Simulation summary

C15 CaPd2 (Fd-3m) | r²SCAN | mean atomic volume: 18.8 Å3/atom
Ti3Se4 (P63/m), (21-30) surface | r²SCAN | workfunction: 4.74 eV
CsYMo2O8 (P2/c), (100) surface | r²SCAN (remark: may be polar) | surface energy per unit area: 1.15 J/m²
PrPtBi (F-43m), (100) surface | r2SCAN+rVV10 | workfunction: 3.74 eV
BaZnOTe (P63mc) | HSE | computed bandgap: 2.97 eV
K2Zn3Se4 (Ibam) | r2SCAN+rVV10 | computed bandgap: 2.63 eV [experiment: K2Zn3Se4 (P2/c): band gap = 2.97 eV (powder, diffuse reflectance)]
YSF (Cmcm), (150) slab | r²SCAN | surface energy per unit area: 0.56 J/m²
NaInTe2 (I-42d) | r2SCAN+rVV10 | mean atomic volume: 37.2 Å3/atom [experiment: NaInTe2 (I4/mcm): volume = 31.53 Å³/atom (diffraction)]